Calculated properties

Crystal, Symmetry, System, Theory, Remark, Result, measured
La3Y5ScGa6, F222, -, SG4, -, calculated band gap Eg 0.00 eV, -
alpha′-Ag3In, Pm-3m, +2.4% uniaxial strain along [110], vdW-DF-cx, -, density of states N(E) averaged over approximately EF ± 0.2 eV 0.295 states/eV per atom; average electron speed at the Fermi level 12.09 10⁵ m/s; elastic strain energy 1.814 meV/atom; uniaxial tensile stress (negative in compression) 1.403 GPa, -
orthorhombic Ti₂TaCo, Ama2, -, PBEsol, -, density of states N(E) averaged over approximately EF ± 0.2 eV 1.163 states/eV per atom, -
tetragonal Fe₂Co₅Ni₂Si, P4/mmm, -, PBEsol+DMFT, -, largest persistent d-electron local moment in the paramagnet 1.180 μ_B; maximum instantaneous local moment of a d shell 2.110 μ_B; mass enhancement m*/m 2.155, -
orthorhombic Mg₈SeTe₇, Pmm2, "+4.5% uniaxial strain along [010], other dimensions held", HSE06, -, electron effective mass m* 0.19 m_e, -
rhombohedral AgVO₃, R-3, -, PBEsol, -, volume per atom 11.6 Å³ per atom, AgVO3 (C2/c): volume 14.08 Å³/atom (diffraction)
triclinic C₁₂H₁₀Cl₂HgN₂O₄, P-1, at 1.5 GPa, HSE12, -, calculated band gap Eg 3.62 eV, -
rhombohedral Li₇BiO₆, R3, -, PBEsol, -, ΔEf -1.71 eV/atom, -
monoclinic MnPt₂Se₆, C2/m, spins alternating (001) planes, HSE06, -, calculated band gap Eg 0.38 eV, -
Sr2WTiO6, C2/m, "-2.4% uniaxial strain along [100], other dimensions held", PBEsol, -, mean NN distance 2.085 Å; minimum first-shell distance around O 1.936 Å; maximum first-shell bond length around oxygen 1.963 Å, -
tetragonal CoNi₅In₂, I4/mmm, -, r2SCAN, -, ΔEf 0.01 eV/atom, -
tetragonal Ti₂MnCdC, P4/mmm, -, HSE06, -, calculated band gap Eg 0.00 eV, -
cubic Sc₂GeO₄, Fd-3m, at 12 GPa, HSE06, -, volume per atom 12.2 Å³ per atom, -
trigonal Ga₇AlTe₈, P3m1, on the lattice of Ga7AlSe8, r²SCAN+D3(BJ), -, elastic constant C33 119.1 GPa; elastic constant C44 26.39 GPa; ν_VRH 0.298, -
triclinic Mg₃ZnPb₂S₄Se₂, P1, -, PBEsol, -, hole conductivity effective mass (directional harmonic mean) 1.026 m_e, -
HfPdNiAl, P-6m2, -, PBEsol+DMFT, -, calculated band gap Eg 0.00 eV, -
Xe, P63/mmc, -, PET-MAD-S 1.6+D3(BJ) (machine-learned potential), -, volume per atom 58.3 Å³ per atom, -
Cr4C3O, Cmmm, -, PBEsol, -, density of states N(E) averaged over approximately EF ± 0.2 eV 0.952 states/eV per atom; spin polarisation near the Fermi level 59.63 %; Hill shear modulus 109.6 GPa; Young's modulus E in the Hill approximation 292.0 GPa; maximum spin magnetic moment on a single atom 1.368 μ_B; ν_VRH 0.332, -
tetragonal HfTiSi₂O₈, I-4m2, -, LDA, doubtful: it includes the strain energy of another functional's geometry, ΔEf -3.32 eV/atom, -
monoclinic IrNi₃, C2/m, -, PBEsol+SOC, -, magnetic moment 0.41 Bohr magnetons per atom, -
hexagonal TaW₃Se₈, P-6m2, -2% uniaxial strain along [11-20], MVS, -, density of states N(E) averaged over approximately EF ± 0.4 eV 0.177 states/eV per atom, -
tetragonal TbPdAl₅, P4/mmm, -, HSE06, -, frequency of the lowest Γ-point optical mode (negative values denote imaginary frequencies) 124.3 cm^-1, -
monoclinic Ba₂PtCu, P2₁/m, -, r2SCAN, -, B0 29 GPa, -
CO₂ phase III, -, at 6 GPa, r²SCAN+rVV10, -, calculated band gap Eg 6.75 eV, -